[r²SCAN] zirconium niobium nitride (Zr3NbN4) in P4/mmm: mean atomic volume = 11.7 Å³ per atom
[PET-OMat-S+D3(BJ) (machine-learned potential)] ordered AlSe0.5S0.5 in P-6m2, (0001)-plane biaxial strain: +0.8%: mean atomic volume = 23.1 Å³ per atom
[r²SCAN] molybdenum in Im-3m: mean atomic volume = 15.6 Å³ per atom [experiment: volume = 15.59 Å³/atom (diffraction)]
[PBE] nickel gallium antimonide (Ni3Ga2Sb2) in C2/m: mean atomic volume = 17.3 Å³ per atom
[LDA] Ga2AlP2N in P3m1: mean atomic volume = 16.8 Å³ per atom
[PET-OMat-S (machine-learned potential)] indium gallium aluminum arsenide (InGaAlAs3) in Imm2, -0.5% axial strain in the [010] direction: mean atomic volume = 25.5 Å³ per atom
[PBE] tantalum molybdenum arsenide (TaMo3As4) in Cmc21: mean atomic volume = 16.8 Å³ per atom
[LDA] MgSnN2 in R3m: mean atomic volume = 13.7 Å³ per atom
[PET-MAD-S 1.6 (machine-learned potential)] strontium zirconium hafnium oxide (Sr3ZrHf2O9) in P4/mmm, (001)-plane biaxial strain: -1.5%: mean atomic volume = 13.7 Å³ per atom
[PET-OMAD-S (machine-learned potential)] magnesium gallium aluminum oxide (MgGaAlO4) in Imma, -0.8% axial strain in the [100] direction: mean atomic volume = 10.0 Å³ per atom
[PBE] CaNiGa9 in P63/mmc: mean atomic volume = 18.4 Å³ per atom
[PET-MAD-S 1.6 (machine-learned potential)] ordered Si0.5Sn0.5 in R-3m: mean atomic volume = 27.3 Å³ per atom